First-principles data

AlAs₅Ga₂In₂ (Imm2, orthorhombic); PBEsol; volume 24.8 Å³/atom
ordered Cd₀.₅Zn₀.₅O (P-4m2, tetragonal); r2SCAN; volume 13.9 Å³/atom
SrPdAuSi2 (F222); HSE06; volume 19.1 Å³/atom
AuPd₂Zr (I4/mmm, tetragonal), P = 5 GPa; PBEsol; volume 15.9 Å³/atom
BrCs₂KO (P4/mmm, tetragonal); r2SCAN+D4; volume 35.2 Å³/atom
N₂OTi₂ (I4/mmm, tetragonal); LDA; volume 13.6 Å³/atom
Al₂As₂GaInSb₂ (P2, monoclinic); SCAN+rVV10; volume 26.9 Å³/atom
Ir₇Ti (Fm-3m, cubic); OFR2; volume 14.1 Å³/atom
ZrGeSb (P4/nmm), +1% uniaxial strain along [001]; r2SCAN+SOC; volume 21.3 Å³/atom
half-Heusler PdSnTi (F-43m, cubic); PBEsol; volume 19.2 Å³/atom
PdCd (P4/mmm); AM05; volume 16.6 Å³/atom; vs experimental value: volume 16.64 Å³/atom (diffraction)
Mg2PtO4 (Cmmm); SevenNet-l3i5 (machine-learned potential); volume 11.4 Å³/atom